Computed values

formula	space group	system	functional	remark	result	measured
SrCo2Ga5	Immm	-	GGA-PBEsol	-	minimum optical phonon frequency ω_min at the Γ point (imaginary modes negative) 48.52 cm^-1	-
TiPt2Al5	P2/m	-	HSE	-	ΔE_f -0.62 eV atom⁻¹	-
SnPbMg2Se2Te2	P3m1	-	WC	-	hole eff. mass (directional harmonic avg.) 0.599 mₑ	-
K2In2S3Te	C2, No. 5	-	r²SCAN	without LO-TO splitting	ω_max(Γ) 340 cm^-1	-
TaWV2S8	Pmm2, No. 25	ferromagnetic order	r2SCAN+D3(BJ)	-	average volume per atom 18.1 Å³ per atom	-
NbFe2Si	Fm-3m	-	r²SCAN	-	total magnetic moment per atom 0.25 Bohr magnetons per atom	-
NaHCl2	Pnnm, No. 58	-	HSE	-	effective mass of electrons 0.42 mₑ	-
PtS2Cl6	P-1, No. 2	-	PET-OMat-S+D3(BJ) (machine-learned potential)	-	average volume per atom 25.2 Å³ per atom	-
Ba2TlNbO6	I4/m	-	HSE	-	calculated lowest direct band-gap energy E_dir 3.874 eV	-
Pt4GeTe5	R-3m, No. 166	(11-20)-plane biaxial strain: +2.4%	GGA-PBEsol	-	average volume per atom 22.0 Å³ per atom	-
Ge6O	P-31m, No. 162	-	HSE	-	average volume per atom 17.3 Å³ per atom	-
tetragonal CHN	I4mm, No. 107	at 3 gigapascals	MGGAC	-	effective mass of electrons 1.46 mₑ	-
TaMoAsBi	Imm2, No. 44	-	r²SCAN	-	ρ_calc 10.78 g/cm^3; average nearest-neighbor distance ⟨d_NN⟩ 2.736 Å; lattice parameter a 3.193 Å; b-axis length 4.006 Å; lattice parameter c 13.51 Å; ⟨d_NN⟩ (Bi site, 6-fold coordination) 3.155 Å	-
ReTe2	P-6m2	on the lattice of WTe2	HSE	-	calculated band gap 0.00 eV	-
La4Rh2Cu3Au	Cm	+2% biaxial strain in the (001) plane	GGA-PBEsol	-	lattice parameter a 10.43 Å; b-axis length 4.097 Å; lattice parameter c 11.10 Å; ρ_calc 8.629 g/cm^3; average nearest-neighbor distance ⟨d_NN⟩ 2.706 Å; shortest La–X distance (X in the first shell) 2.861 Å	-
chalcopyrite CuAlS2	-	strained +6.75% in shear between [100] and [001]	GGA-PBEsol	-	effective mass of electrons 0.20 mₑ	unstrained CuAlS2 (I-42d): electron mass = 0.12 m_e (single crystal, exciton reflectivity analysis)
Pd3Au3In2	Pmmm, No. 47	uniaxially strained by -1% along [001]	MACE-MPA-0 (machine-learned potential)	-	average volume per atom 17.5 Å³ per atom	-
ZnSeO4	I4_1/a, No. 88	uniaxially strained by +1.5% along [100]	rev-vdW-DF2	-	average volume per atom 12.1 Å³ per atom	-
ZrTeSe4	C2/m, No. 12	+3% biaxial (100) strain at constant perpendicular cell length	HSE06+D3	-	calculated band gap 0.99 eV	-
Pt5NiPdSi2	I-4m2, No. 119	(001)-plane biaxial strain: -0.5%	r²SCAN	-	calculated band gap 0.00 eV	-
BaHgGe	P6_3/mmc, No. 194	-	PBEsol+D3(BJ)	doubtful	density of electronic states g(E) within roughly 0.2 eV on either side of the Fermi level 0.203 states/eV per atom	-
Sn3Zn2SeTe4	R3m, No. 160	with the lattice vectors of Pb3Zn2SeTe4	GGA-PBEsol	-	average nearest-neighbor distance ⟨d_NN⟩ 2.905 Å; ⟨d_NN⟩ (Sn site, 6-fold coordination) 3.107 Å	-
USAs	P4/nmm	-	PET-OMat-S (machine-learned potential)	-	average volume per atom 20.0 Å³ per atom	volume = 20.18 Å³/atom (diffraction)
TaNb3Au8	Immm, No. 71	-	r²SCAN	-	lattice parameter a 4.657 Å; b-axis length 8.069 Å; lattice parameter c 10.97 Å; ρ_calc 16.39 g/cm^3; average nearest-neighbor distance ⟨d_NN⟩ 2.703 Å	-